Calculated properties

Q: What does MACE-MPA-0 (machine-learned potential) give for neutral V(Ta) in MoTaW₆ [P2/m] (32-atom supercell, referenced to the pure elements)?
A: The energy of formation is 3.81 eV.

Q: What does DFT-PBEsol give for In(Si) (site 2 of 3) in C₂SiTi [P3m1] (on 1 of 9 sublattice sites)?
A: The unit-cell edge length a is 3.220 Å, the unit-cell edge length c is 15.85 Å, the mean dopant–neighbour distance over the 4 closest atoms is 2.195 Å and the relative change in mean atomic volume is 2.382 %.

Task: estimate the SevenNet-l3i5 (machine-learned potential) result for CoPt [P2/m].
Answer: atomic volume 13.5 Å3/atom
As measured, CoPt (P4/mmm) has a volume of 13.34 Å³/atom (diffraction).

Task: estimate the PET-OMAD-S+D3(BJ) (machine-learned potential) result for the (001) surface of rock-salt LiCl [Fm-3m] (15.4 Å film).
Answer: surface energy per unit area 0.40 J/m2

Task: estimate the PET-MAD-S 1.6 (machine-learned potential) result for WGeSi [I4mm].
Answer: ΔHf -0.06 eV per atom

Q: What does DFT-PBEsol give for CaF2-type Al₂Pt?
A: The atomic volume is 17.1 Å3/atom.
As measured, Al2Pt (Fm-3m) has a volume of 17.20 Å³/atom (diffraction).

Task: estimate the DFT-PBEsol result for a (100)-oriented surface of NaO₃Ta [Cmcm] (14.4 Å slab) (remark: doubtful: it includes the strain energy of another functional's geometry).
Answer: surface energy per unit area 0.33 J/m2

Q: What does DFT-PBE give for neutral V(C) in CIn₂S [R3m] (28-atom supercell, referenced to the pure elements)?
A: The energy of formation is -0.77 eV.

Task: estimate the DFT-PBE result for a (110)-oriented surface of AlSb [F4̄3m] (13.2 Å slab).
Answer: surface energy per unit area 0.55 J/m2

Q: What does DFT-PBE give for the (010) surface of NiSb2 [Pnnm] (9.5 Å film)?
A: The average nearest-neighbour interatomic distance is 2.518 Å, the vertical distance between the film's topmost and bottommost nuclei is 8.119 Å and the minimum nearest-neighbour distance is 2.478 Å.

Q: What does DFT (LDA) give for AsBCsO₈PZn [P1]?
A: The average distance between As and its 4 nearest neighbours is 1.700 Å.

Q: What does SCAN give for CGeSi₁₀ [Cm]?
A: The electronic density of states near the Fermi level (within about 0.4 eV) is 0.051 states/eV per atom.